1. V4Pt (R-3m): PET-MAD-S 1.6 (machine-learned potential) atomic volume 13.5 Å³/atom
2. Li4CuNBrCl (Imm2), under biaxial strain of -0.5% in the (010) plane: PET-OMat-S+D3(BJ) (machine-learned potential) strain-induced change in total energy 0.255 meV per atom, average in-plane stress (tensile positive) -0.539 GPa
3. Hf4GaPC2 (P-6m2): PET-MAD-S 1.6 (machine-learned potential) elastic stiffness constant C44 133.1 GPa, polycrystalline Poisson's ratio ν (Hill average) 0.198, polycrystalline longitudinal sound velocity 5.302 km s⁻¹, S-wave velocity of the polycrystalline material 3.254 km s⁻¹, θD^el 428.0 K
4. Hg2SeTe (Pmm2): r2SCAN meta-GGA softest optical mode frequency at q = 0 (negative if unstable) 10.34 cm⁻¹
5. CoMnO3 (R3), on the lattice of CoNbO3: r2SCAN meta-GGA magnetization M 0.60 μ_B/atom; vs experiment: unstrained CoMnO3 (ilmenite, R-3): saturation moment per atom 0.14 μB (approximate, per formula unit)
6. SnHg3Se2Te2 (Fmm2): r2SCAN meta-GGA atomic volume 27.1 Å³/atom
7. Cs3CdH5 (I4/mcm): r2SCAN meta-GGA (remark: without LO-TO splitting) highest-frequency Γ mode without LO–TO splitting 1395 cm⁻¹
8. MgPb4S5 (R3m): DFT-LDA harmonic average of the effective mass of holes over crystal directions 0.773 m0
9. Ti2NbMoN2 (Imm2): r2SCAN meta-GGA density of states N(E) averaged over approximately EF ± 0.2 eV 0.850 states/eV per atom, Drude ħω_p (rms average over x, y and z) 2.857 eV, orientationally averaged ρλ figure of merit 13.61 10⁻¹⁶ Ω m²
10. alpha2-Ti3Al: DFT-LDA atomic volume 15.6 Å³/atom; vs experiment: volume 16.72 Å³/atom (300 K, diffraction)
11. T′-La2CuO4 (I4/mmm), under biaxial strain of +3% in the (110) plane: r²SCAN+D4 atomic volume 14.9 Å³/atom; vs experiment: unstrained La2CuO4 (Cmce): volume 13.58 Å³/atom (diffraction)
12. CuZr2Sb3 (P-4m2): r2SCAN meta-GGA density of states N(E) averaged over approximately EF ± 0.2 eV 0.486 states/eV per atom, Voigt–Reuss–Hill shear modulus 46.81 GPa, modulus of elasticity (Hill average) 120.9 GPa, elastic stiffness constant C11 150.4 GPa, elastic stiffness constant C12 71.30 GPa, elastic stiffness constant C13 65.76 GPa